Ga$_2$SeTe in P3m1
functional: PBE+D3(BJ)
enthalpy of formation: -0.4 eV atom⁻¹

monoclinic O$_2$Zr, -1% uniaxial strain along [001]
functional: HSE06@PBE
theoretical smallest direct gap: 5.666 eV
observed: unstrained O2Zr (monoclinic, P21/c): smallest direct gap = 5.3 eV (electron energy loss spectroscopy)

cotunnite (PbCl2) in Pnma
functional: PBE0@PBE
theoretical smallest direct gap: 5.714 eV
observed: band gap = 4.88 eV (orthorhombic, 298 K)

Cd$_3$O$_8$V$_2$ in Pmc2$_1$
functional: PBE+U
enthalpy of formation: -2.0 eV atom⁻¹

RbFeV2O7 in P2/c
functional: PBE+U
enthalpy of formation: -2.2 eV atom⁻¹

Cd3HgZnSe5 in Cm
functional: MACE-MPA-0 (machine-learned potential)
remark: without LO-TO splitting
highest optical phonon frequency at Γ: 194 cm^-1

MoSe$_2$Te$_2$W in Pm, -1% uniaxial strain along [100]
functional: DFT (LDA)
N(E) within ~0.4 eV of E$_F$: 0.299 states/eV per atom

Ag$_4$AuMnO$_5$ in Cmcm
functional: PBE+U
V/N: 15 Å3/atom

matlockite ClFPb
functional: SevenNet-l3i5 (machine-learned potential)
remark: without LO-TO splitting
highest optical phonon frequency at Γ: 261 cm^-1

fluorite O$_2$Th, -2% biaxial strain in the (001) plane
functional: PBEsol+D3(BJ)-ATM
wavenumber of the lowest-lying optical phonon at the Brillouin zone centre (negative if imaginary): 311.4 cm^-1
mean high-frequency relative permittivity: 4.948
long-wavelength refractive index n$_∞$ averaged over polarisation directions: 2.224
optical birefringence (extraordinary minus ordinary): 0.038
observed: unstrained O2Th (Fm-3m): electronic permittivity = 4.7 (295 K, infrared ellipsometry); unstrained O2Th (thorianite, fluorite type, Fm-3m): refractive index = 2.2 (at 589 nm, natural mineral, index varies)

kappa-Al$_2$O$_3$, +2% biaxial strain in the (001) plane
functional: DFT (PBEsol)
orientationally averaged effective hole mass (harmonic average): 1.339 m_e
E$_{strained}$ − E$_{unstrained}$: 9.368 meV/atom
mean in-plane stress σ$_∥$ (positive = tensile): 8.126 GPa

O$_7$ScSi$_2$Y in C2, +3% biaxial strain in the (010) plane, other dimensions held
functional: DFT (PBEsol)
remark: doubtful
E$_{strained}$ − E$_{unstrained}$: 23.92 meV/atom

Bi$_3$Cr$_2$MnO$_9$ in Cmc2$_1$
functional: DFT (r2SCAN)
largest local spin magnetic moment μ$_{spin}$: 3.810 μB

PtSSe in P3m1, P3m1 order with 12% unlike pairs
functional: PBE+D3(BJ)
energy relative to the P3m1 ordering with 25% unlike pairs: 3.406 meV/atom

MoO$_8$Ti$_2$V in Cmm2
functional: DFT (PBEsol)
N(E) within ~0.4 eV of E$_F$: 0.404 states/eV per atom
spin polarisation of the electronic states near the Fermi level: 61.73 %
largest local spin magnetic moment μ$_{spin}$: 1.334 μB

InSe$_4$Ta in P-6m2, at 0.5 GPa
functional: PBE+D3(BJ)
theoretical band gap: 0.0 eV

α-NiS in P6$_3$/mmc, started as P63mc
functional: DFT (PBE)
N(E) within ~0.2 eV of E$_F$: 0.668 states/eV per atom
⟨v$_F$⟩: 3.311 10⁵ m/s
total-energy difference E − E_P-3m1: 0.00 meV/atom

Ca$_2$N$_2$Zn in I4/mmm, +2.4% biaxial strain in the (001) plane, other dimensions held
functional: DFT (PBEsol)
average distance from each atom to its closest neighbor: 2.042 Å
distance from calcium to the closest atom in its first coordination shell: 2.363 Å
largest Ca–ligand distance in the first coordination shell: 2.579 Å

C$_5$Si$_4$Sn in P3m1, -0.75% biaxial strain in the (0001) plane
functional: DFT (r2SCAN)
orientationally averaged effective hole mass (harmonic average): 0.585 m_e

FeNaO$_2$ in R-3m, no spin
functional: DFT (PBEsol)
remark: doubtful: it includes the strain energy of another functional's geometry
energy relative to the ferromagnetically initialized state: -3.16 meV per Fe atom

CuIn$_2$LiSe$_4$ in I-4, -3.6% biaxial strain in the (001) plane
functional: DFT (PBE)
lattice parameter a: 5.715 Å
c-axis lattice parameter: 12.39 Å
mass density: 5.054 g/cc
average distance from each atom to its closest neighbor: 2.487 Å
distance from selenium to the closest atom in its first coordination shell: 2.425 Å
largest Se–ligand distance in the first coordination shell: 2.634 Å

MoSe$_4$Ta in P-6m2
functional: r2SCAN+rVV10
theoretical band gap: 0.0 eV

AuMg3 in P63/mmc
functional: PBE+D4
theoretical band gap: 0.0 eV

cubic perovskite O$_3$PbSn
functional: DFT (PBEsol)
mass density: 9.173 g/cc
average distance from each atom to its closest neighbor: 2.207 Å
lattice parameter a: 4.075 Å
mean distance between the lead site and the 12 closest atoms: 2.882 Å
observed: O3PbSn (phase not stated): density = 8.1 g/cm³

O$_6$RuSr$_2$Ti in P4/mmm, at 6 GPa
functional: DFT (PBE)
volume strain ε$_V$: -3.182 %

Cd$_4$S$_2$SeTe in Pmm2, at 4.5 GPa
functional: rev-vdW-DF2
V/N: 22 Å3/atom

rock-salt CaO in Fm-3m
functional: PBE0
theoretical smallest direct gap: 6.890 eV
observed: smallest direct gap = 7.08 eV (assigned to Γ though others put the least direct gap at X, at an unstated temperature)

B2 MnNi in Pm-3m, +4.5% shear strain between [001] and [110]
functional: MEAM (force field)
E$_{strained}$ − E$_{unstrained}$: 6.762 meV/atom
shear stress σ$_s$: 4.120 GPa

Pt3TeO6 in R3
functional: DFT (PBEsol)
mass density: 10.34 g/cc
average distance from each atom to its closest neighbor: 2.026 Å
lattice parameter a: 5.094 Å
c-axis lattice parameter: 17.35 Å
mean distance between the platinum site and the 6 closest atoms: 2.199 Å

Ge$_3$Si$_2$Sn$_7$ in P3m1
functional: MACE-MPA-0 (machine-learned potential)
V/N: 30 Å3/atom

orthorhombic GeSe, -2.4% biaxial strain in the (100) plane, other dimensions held
functional: HSE06@PBE
theoretical smallest direct gap: 0.991 eV
observed: unstrained GeSe (Pnma): smallest direct gap = 1.15 eV (single crystal, room-temperature absorption)

CuIn$_5$S$_4$Se$_4$ in Cmm2
functional: PET-OMat-S+D3(BJ) (machine-learned potential)
enthalpy of formation: -0.5 eV atom⁻¹